{"compound": "CoMg2", "space_group": "P-3m1, #164", "method": "PET-OMat-S (machine-learned potential)", "elastic constant C44 [GPa]": 18.67, "Poisson's ratio (Hill average)": 0.383, "longitudinal speed of sound in a polycrystal [km/s]": 4.607, "transverse speed of sound in a polycrystal [km/s]": 2.009, "elastic Debye temperature [K]": 262.2}
{"compound": "CsCl-type thallium iodide", "method": "PBE", "elastic constant C44 [GPa]": 4.58, "Poisson's ratio (Hill average)": 0.326, "longitudinal speed of sound in a polycrystal [km/s]": 1.913, "transverse speed of sound in a polycrystal [km/s]": 0.972, "elastic Debye temperature [K]": 95.49, "lab value": "TlI (Cmcm): Debye temperature = 103 K (polycrystal, calorimetric, specific heat at 1.7-20 K)"}
{"compound": "B2PN", "space_group": "P-4m2, #115", "method": "MACE-MPA-0 (machine-learned potential)", "remark": "doubtful: it relaxed to a cell whose proportions differ from the given one's by over 8%", "elastic constant C44 [GPa]": 133.7}
{"compound": "KLaNb2O6", "space_group": "P4/mmm, #123", "method": "MACE-MPA-0 (machine-learned potential)", "elastic constant C44 [GPa]": 46.55, "Poisson's ratio (Hill average)": 0.335, "longitudinal speed of sound in a polycrystal [km/s]": 6.819, "transverse speed of sound in a polycrystal [km/s]": 3.397, "elastic Debye temperature [K]": 476.8}
{"compound": "TaWCo6", "space_group": "P-6m2", "method": "MACE-MPA-0 (machine-learned potential)", "elastic constant C44 [GPa]": 90.26}
{"compound": "Y2ScBiO6", "space_group": "R3, #146", "method": "SevenNet-0 (machine-learned potential)", "elastic constant C44 [GPa]": 52.88}
{"compound": "CdScAlTe4", "space_group": "I-4, #82", "method": "SevenNet-l3i5 (machine-learned potential)", "elastic constant C44 [GPa]": 13.49, "Poisson's ratio (Hill average)": 0.291, "longitudinal speed of sound in a polycrystal [km/s]": 2.795, "transverse speed of sound in a polycrystal [km/s]": 1.517, "elastic Debye temperature [K]": 153.4}
{"compound": "CdSiSe2", "space_group": "P-6m2, #187", "method": "LDA", "elastic constant C44 [GPa]": 17.78}
{"compound": "CdZn2Te3", "space_group": "P63mc, #186", "method": "Stillinger-Weber (force field)", "elastic constant C44 [GPa]": 16.95}
{"compound": "Al5N3P2", "space_group": "R-3m", "method": "PET-OMat-S (machine-learned potential)", "elastic constant C44 [GPa]": 106.3}
{"compound": "Nb2CoNiSi2", "space_group": "R-3m, #166", "method": "SevenNet-l3i5 (machine-learned potential)", "elastic constant C44 [GPa]": 62.35, "Poisson's ratio (Hill average)": 0.383, "longitudinal speed of sound in a polycrystal [km/s]": 6.013, "transverse speed of sound in a polycrystal [km/s]": 2.620, "elastic Debye temperature [K]": 353.4}
{"compound": "YSc2GaN4", "space_group": "R3m, #160", "method": "PET-MAD-S 1.6+D3(BJ) (machine-learned potential)", "elastic constant C44 [GPa]": 106.0}
{"compound": "In2AlSb3", "space_group": "P3m1", "method": "PET-OMat-S (machine-learned potential)", "elastic constant C44 [GPa]": 16.88, "Poisson's ratio (Hill average)": 0.290, "Vickers hardness (empirical estimate) [GPa]": 2.877, "longitudinal speed of sound in a polycrystal [km/s]": 3.584, "transverse speed of sound in a polycrystal [km/s]": 1.950, "elastic Debye temperature [K]": 199.2}
{"compound": "Au", "space_group": "Fm-3m", "method": "SCAN", "elastic constant C44 [GPa]": 19.78, "lab value": "C44 = 42 GPa (fcc, 298 K)"}
{"compound": "BiSbSTe2", "space_group": "R3m, #160", "method": "SevenNet-0+D3(BJ) (machine-learned potential)", "elastic constant C44 [GPa]": 11.63, "Poisson's ratio (Hill average)": 0.387}
{"compound": "GeSi4C5", "space_group": "R3m, #160", "method": "PET-OMAD-S (machine-learned potential)", "elastic constant C44 [GPa]": 140.1}
{"compound": "VW7N8", "space_group": "P3m1, #156", "method": "SevenNet-0 (machine-learned potential)", "elastic constant C44 [GPa]": 87.39, "Poisson's ratio (Hill average)": 0.359, "longitudinal speed of sound in a polycrystal [km/s]": 6.125, "transverse speed of sound in a polycrystal [km/s]": 2.875, "elastic Debye temperature [K]": 444.7}
{"compound": "titanium orthosilicate", "space_group": "P-421m, #113", "method": "SevenNet-0 (machine-learned potential)", "elastic constant C44 [GPa]": 131.6}
{"compound": "niobium phosphide", "space_group": "P-6m2, #187", "system": "lattice parameters set to MoP values", "method": "PET-OMat-S (machine-learned potential)", "elastic constant C44 [GPa]": 247.7, "Poisson's ratio (Hill average)": 0.292, "longitudinal speed of sound in a polycrystal [km/s]": 8.031, "transverse speed of sound in a polycrystal [km/s]": 4.356, "elastic Debye temperature [K]": 593.5}
{"compound": "Ga5P4As", "space_group": "I-4", "method": "GFN1-xTB (tight binding)", "elastic constant C44 [GPa]": 45.07, "Poisson's ratio (Hill average)": 0.273, "Vickers hardness (empirical estimate) [GPa]": 5.396, "longitudinal speed of sound in a polycrystal [km/s]": 5.351, "transverse speed of sound in a polycrystal [km/s]": 2.991, "elastic Debye temperature [K]": 349.8}
{"compound": "HgSiNAs", "space_group": "P3m1, #156", "method": "PBE", "elastic constant C44 [GPa]": 21.91, "Poisson's ratio (Hill average)": 0.302, "longitudinal speed of sound in a polycrystal [km/s]": 4.205, "transverse speed of sound in a polycrystal [km/s]": 2.240, "elastic Debye temperature [K]": 277.5}
{"compound": "fcc titanium", "method": "SCAN", "elastic constant C44 [GPa]": 47.03}
{"compound": "Ba2TaRuO6", "space_group": "P4/mmm, #123", "method": "MACE-MPA-0 (machine-learned potential)", "elastic constant C44 [GPa]": 79.12, "Poisson's ratio (Hill average)": 0.301, "longitudinal speed of sound in a polycrystal [km/s]": 5.700, "transverse speed of sound in a polycrystal [km/s]": 3.039, "elastic Debye temperature [K]": 419.2}
{"compound": "Ir2Cu", "space_group": "I4/mcm, #140", "method": "MACE-MPA-0 (machine-learned potential)", "elastic constant C44 [GPa]": 107.2}
{"compound": "ScYN2", "space_group": "I41/amd, #141", "method": "MACE-MPA-0 (machine-learned potential)", "elastic constant C44 [GPa]": 117.2, "Poisson's ratio (Hill average)": 0.219, "longitudinal speed of sound in a polycrystal [km/s]": 8.410, "transverse speed of sound in a polycrystal [km/s]": 5.043, "elastic Debye temperature [K]": 702.5}
{"compound": "fluorite-type AuIn2", "method": "PBEsol", "elastic constant C44 [GPa]": 25.75, "Drude plasma energy (mean over directions) [eV]": 7.456, "resistivity times mean free path, ρλ (mean over directions) [10⁻¹⁶ Ω m²]": 11.04, "Poisson's ratio (Hill average)": 0.360, "longitudinal speed of sound in a polycrystal [km/s]": 3.172, "transverse speed of sound in a polycrystal [km/s]": 1.484}
{"compound": "BiSbI6", "space_group": "R3", "method": "PET-MAD-S 1.6+D3(BJ) (machine-learned potential)", "elastic constant C44 [GPa]": 6.21, "Poisson's ratio (Hill average)": 0.242}
{"compound": "In2Ga2AlP5", "space_group": "R3m, #160", "method": "GFN1-xTB (tight binding)", "elastic constant C44 [GPa]": 28.73}
{"compound": "MnPdNi2", "space_group": "I4/mmm, #139", "method": "SevenNet-0 (machine-learned potential)", "elastic constant C44 [GPa]": 50.94, "Poisson's ratio (Hill average)": 0.387}
{"compound": "Hf2Zr2NbN5", "space_group": "I4/mmm, #139", "method": "PET-OMat-S (machine-learned potential)", "elastic constant C44 [GPa]": 87.95, "Poisson's ratio (Hill average)": 0.291, "longitudinal speed of sound in a polycrystal [km/s]": 6.540, "transverse speed of sound in a polycrystal [km/s]": 3.548, "elastic Debye temperature [K]": 518.6}
{"compound": "copper", "space_group": "Fm-3m, #225", "method": "RPBE", "elastic constant C44 [GPa]": 72.37, "Poisson's ratio (Hill average)": 0.332, "longitudinal speed of sound in a polycrystal [km/s]": 4.681, "transverse speed of sound in a polycrystal [km/s]": 2.348, "elastic Debye temperature [K]": 338.6, "lab value": "C44 = 75 GPa (single crystal, 300 K), Poisson's ratio = 0.36 (commercially pure), longitudinal speed of sound = 4759 m/s (fcc, bulk waves), transverse speed of sound = 2300 m/s, or 2.3 km/s (fcc), Debye temperature = 310 K (fcc, approximate, temperature dependent)"}
{"compound": "InAlPSb", "space_group": "P-4m2, #115", "method": "SevenNet-l3i5 (machine-learned potential)", "elastic constant C44 [GPa]": 28.51}